Computed values

rVV10 run on TiPdPtTe3Se3 [R3, no. 146] finished: average volume per atom = 25 Å^3/atom
Hartree-Fock run on CuZn2GaTe4 [I-42m, no. 121] finished: average volume per atom = 32 Å^3/atom
r2SCAN run on AlBP2 [Pmn2_1, no. 31] finished: average volume per atom = 16 Å^3/atom
HSE06 run on LiAgS [Cmme] finished: average volume per atom = 19 Å^3/atom
HSE06 run on BeHgS2 [Pmc2_1, no. 26] finished: average volume per atom = 19 Å^3/atom
LDA run on GeSi6C [R3m, no. 160] finished: average volume per atom = 18 Å^3/atom
PET-OMat-S (machine-learned potential) run on MgZn2O3 [I-4m2, no. 119], biaxial ε∥ = +2%, (001) plane finished: average volume per atom = 12 Å^3/atom
GFN1-xTB (tight binding) run on InAl3GaPAs4 [Cm] finished: average volume per atom = 23 Å^3/atom
PBEsol run on Zr2N2O [I4/mmm] finished: average volume per atom = 18 Å^3/atom
HSE06 run on Ca2SSe [R3m, no. 160] finished: average volume per atom = 25 Å^3/atom
Tersoff (force field) run on SiGe [P3m1], +4.5% biaxial strain in the (0001) plane finished: average volume per atom = 23 Å^3/atom
TPSS run on InGe [P4/mmm, no. 123] finished: average volume per atom = 22 Å^3/atom
MACE-MPA-0 (machine-learned potential) run on TaAg3 [P-6m2, no. 187] finished: average volume per atom = 18 Å^3/atom
MS-PBEl run on Ba2O2Te [C2/m] finished: average volume per atom = 27 Å^3/atom
PBEsol run on BaSrSbF [P4/nmm, no. 129] finished: average volume per atom = 31 Å^3/atom
PBEsol+D3(BJ) run on PbCd5Te3S3 [P1, no. 1] finished: average volume per atom = 29 Å^3/atom
r2SCAN run on CsN2 [I4/mmm, no. 139] finished: average volume per atom = 26 Å^3/atom
HSE06 run on CdGa4Bi4S [R3m, no. 160] finished: average volume per atom = 31 Å^3/atom
r²SCAN+D4 run on Sr2ZnTeO6 [C2/m] finished: average volume per atom = 12 Å^3/atom
LDA run on Zr3In [P6_3/mmc, no. 194] finished: average volume per atom = 21 Å^3/atom [expt.: Zr3In (Pm-3m): volume = 22.18 Å³/atom (diffraction)]
LDA run on NaBeAs [P6_3/mmc, no. 194] finished: average volume per atom = 18 Å^3/atom [expt.: volume = 18.85 Å³/atom (diffraction)]
r2SCAN run on Ga3NAs2 [P3m1, no. 156] finished: average volume per atom = 19 Å^3/atom
MACE-MPA-0 (machine-learned potential) run on Ti3Cu4 [I4/mmm, no. 139], +1% uniaxial strain parallel to [001] finished: average volume per atom = 14 Å^3/atom [expt.: unstrained Ti3Cu4 (I4/mmm): volume = 13.86 Å³/atom (diffraction)]
r2SCAN run on HfPt2 [Fmmm, no. 69] finished: average volume per atom = 17 Å^3/atom